TiMoZnAl (space group Pmmm, #47) was studied in GGA-PBEsol (remark: without LO-TO splitting), where its highest-frequency Γ mode without LO–TO splitting equals 331 cm-1. FeCo2Ga (space group Fm-3m) (+1.5% uniaxial strain along [111], other dimensions held) was studied in HSE06 hybrid DFT, where its magnetic moment equals 1.57 μB/atom. Experimentally, unstrained FeCo2Ga (Fm-3m) has a saturation moment per atom of 1.26 μB. Hf4ZrS5Se5 (space group P3m1) was studied in HSE06+D3(BJ), where its calculated energy band gap equals 0.93 eV. InAlN2 (space group R3m, #160) (+3% biaxial strain in the (10-10) plane) was studied in HSE06 hybrid DFT, where its calculated lowest direct band-gap energy E_dir equals 1.538 eV. Experimentally, Al0.5In0.5N (alloy, wurtzite, P63mc) has an optical gap of 2.56 eV (film, sputtered on sapphire, degenerate n-type 10^20-10^21 cm-3, Burstein-Moss shifted). Mg3Sn2ZnO6 (space group Pm) was studied in rVV10 (remark: without LO-TO splitting), where its highest-frequency Γ mode without LO–TO splitting equals 525 cm-1. Al4NP2Sb (space group P-4m2, #115) (+1.6% biaxial strain in the (110) plane, other dimensions held) was studied in GGA-PBEsol, where its lowest optical-branch frequency at the BZ center (negative for an imaginary mode) equals 63.60 cm-1. ZrTiN2 (space group Pmmn, #59) was studied in r2SCAN meta-GGA, where its elastic Debye temperature θD equals 764.2 K. Cs4H3F (space group I4/mmm, #139) was studied in GGA-PBEsol, where its formation enthalpy equals -0.81 eV per atom. Sr2PdPtGe6 (space group Amm2) was studied in GGA-PBEsol, where its bulk modulus B equals 85 GPa. BeCdO2 (space group I-42d, #122) (+2% uniaxial strain along [100]) was studied in HSE06 hybrid DFT, where its calculated energy band gap equals 2.89 eV. Ti6In2O (space group P-3m1, #164) was studied in MACE-MPA-0 (machine-learned potential), where its V/N equals 16.4 Å³ per atom. Be3ZnSe4 (space group P-43m, #215) (at 7.5 GPa) was studied in GFN1-xTB (tight binding) (remark: without LO-TO splitting), where its highest-frequency Γ mode without LO–TO splitting equals 611 cm-1. Within MS0, CaNiSiGe2 (space group I4mm, #107) (on the lattice of CaPtSiGe2) is found to have a calculated energy band gap of 0.00 eV. Zr2PtPdGe2 (space group P-6m2, #187) was studied in PET-OMAD-S (machine-learned potential), where its V/N equals 16.9 Å³ per atom. Within mBEEF, LiTiIrSn (space group F-43m, #216) is found to have a V/N of 15.1 Å³ per atom. Within HSE06 hybrid DFT, MgMn2Hg2Te5 (space group Imm2) (remark: not the ground state) is found to have a formation enthalpy of -0.60 eV per atom. Sc3Pd2Ag (space group P4/mmm) was studied in r2SCAN meta-GGA, where its V/N equals 18.6 Å³ per atom. CoPdCu2N (space group P4/mmm, #123) (-4.5% biaxial strain in the (001) plane, other dimensions held) was studied in GGA-PBEsol, where its lowest optical-branch frequency at the BZ center (negative for an imaginary mode) equals 151.0 cm-1. Within r²SCAN+SOC, LaNbO4 (space group I4_1/a, #88) (+3% uniaxial strain along [001]) is found to have an energy difference ΔE with respect to the unstrained lattice of 4.969 meV atom⁻¹ and a uniaxial tensile stress (negative in compression) of 3.699 GPa. Sc2MoN4 (space group Fddd) was studied in GGA-PBEsol, where its V/N equals 12.6 Å³ per atom. InGeSb (space group R-3m, #166) was studied in HSE03, where its average DOS within approximately ±0.2 eV of the Fermi level equals 0.121 states/eV per atom. ZrRu4Ga3 (space group P4/mmm, #123) was studied in MACE-MPA-0 (machine-learned potential), where its V/N equals 14.9 Å³ per atom. Within MACE-MPA-0 (machine-learned potential), Sr4Ir2Pt2CN3 (space group Fmmm, #69) is found to have an elastic Debye temperature θD of 250.8 K. ScNi2B2 (space group C2/c, #15) was studied in r2SCAN meta-GGA, where its electron-phonon resistivity at 300 K equals 84.7 uOhm cm. Within HSE06 hybrid DFT, TiCuZn (space group P6_3/mmc, #194) is found to have an average DOS within approximately ±0.2 eV of the Fermi level of 0.468 states/eV per atom. Within GGA-PBEsol, SrZrAs2O8 (space group C2/m, #12) is found to have a V/N of 15.0 Å³ per atom. Within optB88-vdW, Pb3Sn2SeTe4 (space group I4mm, #107) is found to have a calculated energy band gap of 0.31 eV. InSbS3 (space group C2/m, #12) (+1% biaxial strain in the (100) plane) was studied in r²SCAN+D3(BJ) (remark: without LO-TO splitting), where its highest-frequency Γ mode without LO–TO splitting equals 317 cm-1. RbSiH2 (space group C2) (-1% biaxial strain in the (100) plane) was studied in HSE06 hybrid DFT, where its calculated lowest direct band-gap energy E_dir equals 3.043 eV. Within BEEF-vdW, LaNiCuZn (space group R3m) is found to have a V/N of 19.4 Å³ per atom. GaAl4As5 (space group I-4, #82) was studied in DD-PBE0, where its calculated energy band gap equals 2.04 eV. In4S3SeTe2 (space group R3m, #160) was studied in r²SCAN+D3(BJ), where its lowest optical-branch frequency at the BZ center (negative for an imaginary mode) equals -103.0 cm-1.